C6H4N3NaO3S (P21/c): theory against experiment

Volume: calculated: r2SCAN+rVV10 11.69 Å³/atom | lab: 12.19 Å³/atom (193 K, diffraction)